Calculated properties

DD-r²SCANH with spin-orbit coupling predicts that Ca3CuGa2P3S (R3m) has a calculated bandgap energy of 0.79 eV.
Experiment gives InPS4 (I-4) a band gap of 3.44 eV. G0W0 with the Bethe-Salpeter equation (from r²SCAN) predicts that InPS4 (I-4) (remark: estimated for the indirect exciton, with the direct one at 3.79 eV) has a calculated optical energy gap from BSE on top of G0W0 of 3.61 eV.
HSE06+D3 gives W7S30 (P1) an enthalpy of formation of -0.48 eV/atom.
r2SCAN predicts that a (001)-oriented Tl2Cd23Be5S30 surface (P1) has a surface energy γ of 0.55 J/m².
r2SCAN gives Ta3Co2Pd2 (I4/mmm) a modulus of rigidity (G) of 71 GPa and an elastic modulus (E) of 193 GPa.
r2SCAN gives NaMoO3 (Im-3) a cell volume per atom of 11.3 Å³ per atom.
r2SCAN predicts that a (01-12)-oriented Pt3Ga2Si4 surface (P-3m1) has a vacuum work function of 4.83 eV.
HSE06, as a correction to r²SCAN gives the (001) surface of Cs2Li2SeS (P21/m) (remark: about 0.4 eV more on a face of like energy) a depth of the HSE06 conduction band minimum below the vacuum level of 0.09 eV and an ionisation energy (IE) of the most stable crystal face calculated with HSE06 of 3.49 eV.